Calculated properties

Within GGA-PBEsol, Rb4Cl3F [Pm-3m] is found to have an average volume per atom of 33 Å³/atom.
In experiments on unstrained ZnSe (F-43m), the volume is 22.55 Å³/atom (diffraction). zinc-blende ZnSe [F-43m] (-0.8% uniaxial strain along [001]) was studied in PET-OMat-S (machine-learned potential), where its average volume per atom equals 24 Å³/atom.
Within GGA-PBEsol, tetragonal RuAgCu2 [P4/mmm] is found to have an average volume per atom of 13 Å³/atom.
Experimentally, HfSiTe (P4/nmm) has a volume of 21.84 Å³/atom (diffraction). tetragonal HfSiTe [P4/nmm] was studied in LDA, where its average volume per atom equals 20 Å³/atom.
Within MACE-MPA-0 (machine-learned potential), rhombohedral Ta2NbN3 [R32] (ε_biax = +2.4% in the (0001) plane) is found to have an average volume per atom of 11 Å³/atom.
Na3OI [Pm-3m] was studied in GGA-PBEsol, where its average volume per atom equals 20 Å³/atom.
tetragonal TiCuAl [I4mm] was studied in GGA-PBEsol, where its average volume per atom equals 14 Å³/atom.
LaPd2Ga2 [I4/mmm] was studied in GGA-PBEsol, where its average volume per atom equals 19 Å³/atom.
Experimentally, ZnS (F-43m) at ambient pressure has a volume of 20.51 Å³/atom (diffraction). sphalerite (ZnS) (pressurized to 5 GPa) was studied in rSCAN, where its average volume per atom equals 18 Å³/atom.
Experimentally, LiCl (Fm-3m) has a volume of 17.00 Å³/atom (diffraction). Within GGA-PBEsol, B1 LiCl is found to have an average volume per atom of 16 Å³/atom.
In the lab, InRh (Pm-3m) shows a volume of 16.32 Å³/atom (diffraction). B2 InRh was studied in MACE-MPA-0 (machine-learned potential), where its average volume per atom equals 17 Å³/atom.
In the lab, KCl (Fm-3m) shows a volume of 31.08 Å³/atom (298 K, diffraction). Within GGA-PBE, KCl is found to have an average volume per atom of 32 Å³/atom.